Q: What does HSE06@PBE give for a sheet of skippenite (Bi2Se2Te) in R-3m (1 layer)?
A: The computed Eg^dir is 1.913 eV.
Experimentally, bulk Bi2Se2Te (alloy, R-3m) has a band gap of 0.25 eV (ARPES at 10-80 K).

Task: estimate the PBEsol result for a neutral silicon-site vacancy (site 1 of 2) in BaSrSi4 in I-4m2 (30 atoms per supercell).
Answer: electronic DOS in a window of about ±0.4 eV centered on the Fermi energy 0.349 states/eV per atom

Task: estimate the PBE result for zincblende cadmium(II) sulfide(110) (12.5 Å thick film).
Answer: computed Eg^dir 1.476 eV
In experiments on bulk CdS (zincblende, F-43m), the band gap is 2.4 eV (300 K, direct).

Task: estimate the PBE+D3(BJ) result for BiSb3Se4Te2 in Pm (remark: doubtful: the gap is so narrow that the bands may be inverted).
Answer: me* 0.12 m0

Q: What does PBE give for a gallium substitutional on zinc in CdZnSeTe in R3m (on 1 of 7 sublattice sites) (remark: doubtful: it includes the strain energy of another functional's geometry)?
A: The energy of substitution is 0.78 eV.

Q: What does LDA give for the (0001) surface of D019 Ti3Sn in P63/mmc (4.7 Å film)?
A: The computed bandgap energy is 0.00 eV.

Task: estimate the MACE-MPA-0 (machine-learned potential) result for Si9Ge3N16 in P1.
Answer: G_Hill 118.0 GPa, VRH-averaged elastic modulus E 296.5 GPa and Hill-averaged Poisson ratio 0.256

Task: estimate the r2SCAN result for a carbon substitutional on nitrogen (next to 3 Al and 1 In) in InAlN2 in P3m1 (on 1 of 18 sublattice sites).
Answer: cell length a 3.311 Å, c 5.480 Å, doped-site bond distance d_avg, averaged over the 4 nearest neighbours 2.047 Å and relative change in volume per atom 0.596 %

Task: estimate the LDA result for a neutral oxygen-site vacancy (next to 2 Hf and 1 Ti) in Hf2WTiO8 in Cmmm (24 atoms per supercell).
Answer: average displacement of first-nearest-neighbor atoms away from the defect site -0.040 Å and largest host-atom relaxation distance 0.132 Å

Task: estimate the rigid-ion Morse (force field) result for Zn4SnSiO8 in F-43m.
Answer: G_Hill 51.73 GPa, VRH-averaged elastic modulus E 139.6 GPa, elastic constant C11 188.8 GPa, elastic constant C12 136.9 GPa, elastic constant C44 81.92 GPa and maximum phonon frequency at Γ (simulation cell) 918.3 cm-1

Task: estimate the PBEsol result for an antimony substitutional on germanium (site 4 of 5) in Ge5Si3 in P3m1 (on 1 of 20 sublattice sites).
Answer: cell length a 3.980 Å, c 12.93 Å, doped-site bond distance d_avg, averaged over the 4 nearest neighbours 2.617 Å and relative change in volume per atom 1.797 %

Q: What does optB88-vdW give for PdAuSn8(010) in C222 (5.8 Å thick film) (remark: doubtful: it includes the strain energy of another functional's geometry)?
A: The surface energy σ is 0.47 J/m2.